Computed values

Au2AgAl in No. 166 / DFT-HSE06 / formation energy: -0.18 eV per atom
CsCl-type cobalt monosilicide, -0.75% biaxial strain in the (001) plane / DFT-r2SCAN (remark: without LO-TO splitting) / highest zone-center phonon: 299 cm⁻¹; vs experimental value: unstrained CoSi (P213): highest zone-centre phonon = 420 cm⁻¹ (single crystal, infrared reflectivity)
MgHg2ZnSe4 in R3m, +0.8% uniaxial strain along [0001] / DFT-HSE06 / computed band gap: 0.92 eV
ordered BeS0.5Te0.5 in No. 122, +3.6% biaxial strain in the (001) plane, other dimensions held / DFT-r2SCAN / mean distance to the nearest neighbour: 2.270 Å / shortest distance from S to its first shell of neighbours: 2.198 Å / longest distance from S to its first shell of neighbours: 2.198 Å
GaAl2As3 in No. 186 / DFT-PBEsol / computed smallest direct gap: 1.007 eV
NbVNi4 in No. 65 / DFT-HSE06 / computed band gap: 0.00 eV
Ca2O2Br2Cl in No. 8 / DFT-r2SCAN / volume: 22.9 Å³ per atom
ZrTiCuIn in No. 99 / DFT-PBEsol / lowest optical phonon at the zone centre (negative if imaginary): 109.2 cm⁻¹ / resistivity from phonons at 300 K (in the basal plane): 42.78 μΩ cm / resistivity from phonons at 300 K (along c): 62.44 μΩ cm / electron-phonon coupling constant λ: 0.495 / electrons' mean free path at 300 K: 3.483 nm
Pt3TeS2Se3 in No. 156 / LDA (VWN) / density of states within about 0.2 eV of the Fermi level: 0.241 states/eV per atom
MoTeSe in No. 8 / DFT (LDA) / hole mass (harmonic mean over directions): 1.116 m_e
Mg2ZrN2 in No. 164 / DFT-PBEsol / density of states within about 0.2 eV of the Fermi level: 0.252 states/eV per atom / shear modulus (Hill average): 57.95 GPa / Young's modulus (Hill average): 149.0 GPa / elastic constant C11: 303.1 GPa / elastic constant C12: 64.73 GPa / elastic constant C13: 31.29 GPa
Al3GaGeO8 in No. 8 / DFT-PBEsol / mean electronic relative permittivity: 3.424 / long-wavelength refractive index (mean over directions): 1.851
Pb4Zn2SnTe7 in R3m / MACE-MPA-0 (machine-learned potential) (remark: without LO-TO splitting) / highest zone-center phonon: 143 cm⁻¹
SrH2CaO2BrCl in No. 8 / DFT-r2SCAN (remark: doubtful) / hole mass (harmonic mean over directions): 1.514 m_e
TaNb3N4O4 in Cm / DFT-PBEsol / volume: 13.4 Å³ per atom
Cs2TlInI4 in No. 10 / DFT-r2SCAN (remark: without LO-TO splitting) / highest zone-center phonon: 69 cm⁻¹
Ta3Nb4 in I4/mmm, -2.4% biaxial strain in the (001) plane / DFT-r2SCAN / density of states within about 0.2 eV of the Fermi level: 1.376 states/eV per atom / energy relative to the unstrained cell: 15.19 meV/atom / mean in-plane stress, positive in tension: -6.230 GPa
MgPb2SnTe4 in P2/m / TM / volume: 31.0 Å³ per atom
RhCuTe4 in P2/m, +0.8% uniaxial strain along [100] / DFT-HSE06 / density of states within about 0.2 eV of the Fermi level: 0.218 states/eV per atom
Hf3NbC2N2 in No. 187 / SG4 / density of states within about 0.2 eV of the Fermi level: 0.231 states/eV per atom
PbMg4Te3Se2 in C2/m / DFT-r2SCAN / formation energy: -1.01 eV per atom
2H-silver aluminate, +2% biaxial strain in the (0001) plane / r²SCAN0 / computed band gap: 3.93 eV; vs experimental value: unstrained AgAlO2 (β, cristobalite type): band gap = 2.95 eV
Co2SnPb3 in No. 42 / DFT-HSE06 / computed band gap: 0.00 eV
CsRbV2N4 in No. 216, -2% uniaxial strain along [110] / DFT-HSE06 (remark: without LO-TO splitting) / highest zone-center phonon: 1105 cm⁻¹